## Ga₂YSi₂ (C2/m)
vdW-DF3-opt2 results
remark: doubtful: it includes the strain energy of another functional's geometry
formation energy: -0.2 eV/atom

## YLi₂O₆I (R3̄)
WC results
remark: doubtful: it includes the strain energy of another functional's geometry
formation energy: -1.8 eV/atom

## Nb₄Ta₂C₃ (P3m1)
DFT (LDA) results
remark: doubtful: it includes the strain energy of another functional's geometry
formation energy: -0.6 eV/atom

## AcLa₂Na₃Te₆ (C2/m)
rev-vdW-DF2 results
remark: doubtful: it includes the strain energy of another functional's geometry
formation energy: -1.4 eV/atom

## Ru5Ag3 (Amm2)
DFT-HSE06 results
formation energy: 0.6 eV/atom

## Ca2Nb2O7 (C2/m)
DFT-PBEsol results
formation energy: -3.0 eV/atom
experimental value: Ca2Nb2O7 (P21): formation enthalpy -3346 kJ/mol (298.15 K)

## NbBi₂KO₆ (C2/m)
DFT-PBEsol results
formation energy: -1.9 eV/atom

## BiY₂SbO₈ (Cmmm)
DFT-PBEsol results
formation energy: -2.3 eV/atom